Simulation summary

[revPBE+D3] tetragonal spinel Mn3O4 (remark: D3 may have made this false): volume = 11 Å³/atom; vs experiment: volume 11.25 Å³/atom (295 K, diffraction)
[revPBE+D3] palladosilicide (Pd2Si): volume = 14 Å³/atom; vs experiment: volume 13.94 Å³/atom (diffraction)
[DFT (LDA)] Fe2CoGa (space group F-43m): volume = 11 Å³/atom; vs experiment: Fe2CoGa (Fm-3m): volume 11.99 Å³/atom (diffraction)
[AM05] Bi12TiO20 (space group I23): volume = 16 Å³/atom; vs experiment: volume 16.09 Å³/atom (293 K, diffraction)
[AM05] L10 PtHg: volume = 17 Å³/atom; vs experiment: volume 16.88 Å³/atom (diffraction)
[MS2] LaCu2 (space group P6/mmm): volume = 20 Å³/atom; vs experiment: volume 20.81 Å³/atom (diffraction)
[AM05] Ti2SnC MAX phase: volume = 14 Å³/atom
[optB88-vdW] chalcopyrite CuGaSe2: volume = 23 Å³/atom; vs experiment: volume 21.76 Å³/atom (293 K, diffraction)
[DFT-HSE06] BaEr2CuO5 (space group Pnma): volume = 13 Å³/atom; vs experiment: volume 13.53 Å³/atom (diffraction)
[r2SCANh] antifluorite Rb2S (space group Fm-3m): volume = 39 Å³/atom; vs experiment: volume 37.31 Å³/atom (diffraction)
[AM05] alpha-Li2IrO3: volume = 9 Å³/atom
[PET-MAD (a learned potential that was trained on r2SCAN), at its own relaxed structure and not DFT's] KBO2 (space group R-3c): volume = 14 Å³/atom; vs experiment: volume 14.37 Å³/atom (diffraction)
[DFT-HSE06] B1 LaN: volume = 18 Å³/atom; vs experiment: volume 18.62 Å³/atom (diffraction)
[HSE06+D3] K2Ce(PO4)2 (space group I4_1/amd): volume = 16 Å³/atom; vs experiment: volume 15.86 Å³/atom (diffraction)
[r2SCANh] Cs2Ba3(P2O7)2 (space group P2_12_12_1): volume = 18 Å³/atom; vs experiment: volume 17.60 Å³/atom (296 K, diffraction)
[PET-OMat (a learned potential that was trained on PBE), at its own relaxed structure and not DFT's] ZrAu2 (space group I4/mmm): volume = 19 Å³/atom
[DFT-PBEsol] Hf3Ge2 (space group P4/mbm): volume = 18 Å³/atom
[r2SCAN+D4] HoIr (space group Pm-3m): volume = 19 Å³/atom; vs experiment: volume 19.36 Å³/atom (diffraction)
[vdW-DF3-opt2] PrAs (space group Fm-3m): volume = 28 Å³/atom; vs experiment: volume 26.96 Å³/atom (diffraction)
[RPBE] C14 Laves phase NbFe2: volume = 13 Å³/atom
[OFR2] stannite Cu2CoSnS4: volume = 19 Å³/atom; vs experiment: volume 19.63 Å³/atom (diffraction)
[BLYP] Nd4InSbS9 (space group P4_32_12): volume = 26 Å³/atom; vs experiment: volume 23.53 Å³/atom (293 K, diffraction)
[PBE+D3] CuAl2O4 spinel: volume = 10 Å³/atom; vs experiment: volume 9.33 Å³/atom (diffraction)
[revPBE] rock salt NdN: volume = 18 Å³/atom; vs experiment: volume 16.87 Å³/atom (diffraction)
[PET-MAD (a learned potential that was trained on r2SCAN), at its own relaxed structure and not DFT's] orthorhombic Ba2SiO4 (space group Pnma): volume = 16 Å³/atom; vs experiment: volume 15.84 Å³/atom (diffraction)
[vdW-DF2] β-GeS2 (space group P2_1/c): volume = 29 Å³/atom; vs experiment: volume 25.78 Å³/atom (diffraction)
[DFT-HSE06] Fe7C3 (space group Pnma) (remark: it relaxed far from the starting structure): volume = 10 Å³/atom; vs experiment: volume 9.31 Å³/atom (diffraction)
[DFT-PBEsol] Li2WO3(TeO3) (space group P2_1/c): volume = 12 Å³/atom; vs experiment: volume 12.21 Å³/atom (293 K, diffraction)
[revTPSS] Rb2ZrF6 (space group P-3m1): volume = 18 Å³/atom; vs experiment: volume 17.60 Å³/atom (diffraction)
[rev-vdW-DF2] perovskite KZnF3: volume = 14 Å³/atom; vs experiment: volume 13.29 Å³/atom (diffraction)
[rev-vdW-DF2] Zn3As2 (space group P4_2/nmc): volume = 21 Å³/atom; vs experiment: volume 20.33 Å³/atom (diffraction)
[DFT-HSE06] AlB2-type ScB2 (space group P6/mmm): volume = 10 Å³/atom; vs experiment: volume 10.08 Å³/atom (diffraction)